Simulation summary

Q: What does r²SCAN give for KCu3Sb5 (P6/mmm)?
A: The magnetic moment per atom is 0.0 μB per atom.

Q: What does phonons alone in r2SCAN, at 300 K give for D022 tantalum trialuminide?
A: The electron mean free path λ at 300 K (r2SCAN) is 34.9 nm.

Q: What does r2SCAN+rVV10 give for ScCo2 (Fd-3m)?
A: The largest atomic magnetic moment is 1.51 Bohr magnetons, the saturation magnetization is 0.60 T, the magnitude of the spin polarisation P at the Fermi energy is 61 % and the ferromagnetic stabilization energy relative to the lowest competing magnetic order is 72 meV per magnetic atom.

Q: What does r2SCAN+rVV10 give for Cs2BiInBr6 (R-3)?
A: The electron effective mass is 0.40 m_0.

Task: estimate the r²SCAN result for ZrTi2O3 (P-62m).
Answer: average volume per atom 11 Å^3/atom

Q: What does r2SCAN+rVV10 give for Tl2TiO3 (Pnma)?
A: The theoretical band-gap energy is 2.1 eV.

Q: What does r²SCAN give for Mg2RhSb (Fm-3m)?
A: The average volume per atom is 18 Å^3/atom.

Task: estimate the PBEsol result for hexagonal antiperovskite Ba3BiN.
Answer: mean linear thermal expansion coefficient at 300 K (full QHA, PBEsol) 19.5 ppm/°C, proportion of the expansion from γ > 0 modes offset by γ < 0 modes at 300 K in PBEsol 0.0 % and isentropic temperature-pressure coefficient (PBEsol, 300 K) 13.2 K/GPa

Q: What does r2SCAN+rVV10 give for Cu2MoSe4 (I-42m)?
A: The conduction-band density of states effective mass is 2.084 m_0, the smallest principal value of the conduction-band effective mass tensor is 1.253 m_0, the effective electron mass m_n* in the direction of largest mass is 4.416 m_0, the energy of the next band above the CBM at the same k-point, relative to the CBM is 0.04 eV, the valence-band DOS effective mass is 1.51 m_0 and the m_h* along the lightest direction is 0.849 m_0.

Q: What does r²SCAN give for Cs2KHgH4F (I4/mcm)?
A: The theoretical E_g (direct) is 3.94 eV.

Task: estimate the PBE result for NaPbLaI3Br3 (P3).
Answer: enthalpy of formation -1.3 eV per atom

Q: What does r²SCAN give for Rb4SnSi2Te6 (C2)?
A: The theoretical density is 4.19 g/cm^3, the E_hull (compound itself excluded from the hull) is 8 meV per atom and the E_coh per atom is 3.01 eV per atom.

Task: estimate the r2SCAN+rVV10 result for Li3CuCl4 (Pm-3m).
Answer: average volume per atom 16 Å^3/atom

Task: estimate the PBE, from the Fermi surface result for Sr3Au2Te2 (R-3m).
Answer: mean plasma frequency 1.95 eV

Q: What does r2SCAN+rVV10 give for TaPtTe5 (Cmcm)?
A: The charge-current spin polarization P_j (majority spin positive) is 0.0 %, the √⟨v_F²⟩ is 7.27 10⁵ m/s, the ħω_p (minimum over directions) is 0.92 eV, the ρλ product is 40.2 10⁻¹⁶ Ω m², the resistivity–mean free path product along the most favorable axis is 22.9 10⁻¹⁶ Ω m² and the ρλ along the worst axis is 293.5 10⁻¹⁶ Ω m².

Task: estimate the r2SCAN+rVV10 result for Cs6PdAu4H18 (P4/nmm).
Answer: magnetic moment per atom 0.0 μB per atom

Q: What does HSE06 give for stannite Cu2HgSnTe4?
A: The magnetic moment per atom is 0.0 μB per atom.

Task: estimate the r2SCAN+rVV10 result for NaLuO2 (R-3m).
Answer: magnetic moment per atom 0.0 μB per atom

Q: What does HSE06, of the electrons alone, at long wavelengths give for AlCl3F6 (R-3)?
A: The birefringence is 0.205 and the RI is 1.415.

Q: What does PBE, for the best-conducting or the mean polarisation give for Mg5B (P6/mmm) (wavelength: 250, thickness: 10)?
A: The lowest plasmon energy ħω_p (highest-conductivity or averaged polarization) is 11.16 eV.

Task: estimate the r2SCAN+rVV10 result for sodium beryllium fluoroborate (NaBe2(BO3)F2) (R-3c).
Answer: average volume per atom 9 Å^3/atom
Measurements on NaBe2(BO3)F2 (C2) find a volume of 10.66 Å³/atom (diffraction).

Task: estimate the HSE06 result for Tl2HfF6 (R3m).
Answer: theoretical E_g (direct) 5.72 eV

Q: What does r²SCAN give for lithium aluminum disulfide (LiAlS2) (Pna21)?
A: The average volume per atom is 20 Å^3/atom.

Task: estimate the r2SCAN+rVV10 result for ZrSCl (Pmmn).
Answer: enthalpy of formation -2.0 eV per atom

Q: What does PBEsol, at 300 K with vibrations give for fluorite-type terbium dihydride?
A: The PBEsol volume at 300 K including vibrational effects is 11.94 Å^3/atom.
Experimentally, TbH2 (Fm-3m) has a volume of 12.03 Å³/atom (diffraction).

Task: estimate the r2SCAN+rVV10 result for AgBi(IO3)4 (Cc) (remark: without LO-TO splitting).
Answer: maximum zone-center phonon frequency (no LO-TO splitting) 811 cm-1

Task: estimate the Boltzmann equation in r2SCAN result for α-P3N5 (C2/c).
Answer: fraction of the phonon thermal conductivity carried by interband tunneling at 300 K (r2SCAN BTE) 6 %, κ_l,avg at T = 300 K (r²SCAN) 8.92 W/m·K, r2SCAN Boltzmann-transport lattice thermal conductivity anisotropy (highest/lowest direction) at 300 K 1.76, smallest principal value of the lattice thermal conductivity tensor at 300 K from the Boltzmann transport equation with r²SCAN 7.12 W/m·K and mean relative spectral width of the phonon modes at 300 K from Boltzmann transport theory at the r²SCAN level 1.5 %

Q: What does HSE06 give for ZnCN2 (R3m)?
A: The clamped-ion dielectric permittivity ε(∞) is 3.30, the minimum optical phonon frequency at q = 0 is 114 cm-1 and the highest optical phonon frequency for q → 0 including the nonanalytic term is 2398 cm-1.

Task: estimate the HSE06 result for CuHgSCl (Pmc21).
Answer: theoretical E_g (direct) 2.01 eV

Q: What does r²SCAN give for Ta4CoGe (I422)?
A: The largest atomic magnetic moment is 0.95 Bohr magnetons, the saturation magnetization is 0.00 T, the magnitude of the spin polarisation P at the Fermi energy is 0.0 % and the ferromagnetic stabilization energy relative to the lowest competing magnetic order is -36 meV per magnetic atom.

Q: What does HSE06 give for Cs2ZrSCl4 (P4/mmm)?
A: The theoretical band-gap energy is 3.3 eV.

Task: estimate the r²SCAN result for RaOs4Sb12 (Im-3).
Answer: magnetic moment per atom 0.0 μB per atom